SevenNet-l3i5 (machine-learned potential) run on NiYAs [Cmcm, No. 63] finished: atomic volume = 19 Å3/atom
HSE06 run on PtSr2H6(110) [Cmce, No. 64], 5.1 Å film finished: valence band maximum below the vacuum level = 5.0 eV
HSE06+D3 run on MgPSe3 [R-3, No. 148], two-dimensional crystal, 1 layer finished: conduction band minimum below the vacuum level = 3.5 eV
DD-r2SCANH run on ordered Cs0.5K0.5NaTe [P4mm, No. 99], neutral neon interstitial, 24-atom cell finished: calculated largest Eg near the Fermi energy = 3.542 eV, calculated occupied-unoccupied gap = 3.542 eV
PBEsol run on Ag4BaAs2(001) [P42/mnm, No. 136], 8.6 Å film finished: surface energy σ = 0.8 J/m²
GAM run on ordered Cd0.25Hg0.5Zn0.25S(11-20) [P3m1, No. 156], 10.1 Å film (remark: doubtful: it includes the strain energy of another functional's geometry) finished: surface energy σ = 0.2 J/m²
r2SCAN run on GaPt6Ti [P4/mmm, No. 123], neutral platinum vacancy (next to 8 Pt and 4 Ti), 32-atom cell, from the pure elements (remark: doubtful) finished: energy of formation = 1.8 eV
rev-vdW-DF2 run on 2H-SnS2 [P-3m1], sheet, 1 layer finished: calculated band-gap energy = 1.5 eV; vs expt.: SnS2 (P-3m1): band gap = 2.27 eV (monolayer)
PBEsol run on NiPd2Co4(11-20) [R3m, No. 160], 5.1 Å film finished: electronic density of states near the Fermi level (within about 0.2 eV) = 1.131 states/eV per atom, DOS spin polarization near EF = -70.35 %, largest local magnetic moment (spin contribution) = 2.026 Bohr magnetons
HSE06 run on monoclinic FeAsO4 [P21/c, No. 14] (remark: not the ground state) finished: calculated largest Eg near the Fermi energy = 3.739 eV, calculated occupied-unoccupied gap = 3.739 eV, largest local magnetic moment (spin contribution) = 4.096 Bohr magnetons; vs expt.: ordered moment = 4.01 μB (for Fe, 4.2 K, time-of-flight neutron powder diffraction)
LDA run on ordered In0.5Al0.5Se(001) [C2/c, No. 15], 9.8 Å film finished: conduction band minimum below the vacuum level = 3.9 eV
rVV10 run on ordered MoS0.5Te1.5 [P-6m2, No. 187], substitutional niobium on the molybdenum site (site 1 of 3), 1 in 12 (remark: doubtful) finished: net spin magnetisation per cell = 0.196 Bohr magnetons, largest local magnetic moment (spin contribution) = 0.062 Bohr magnetons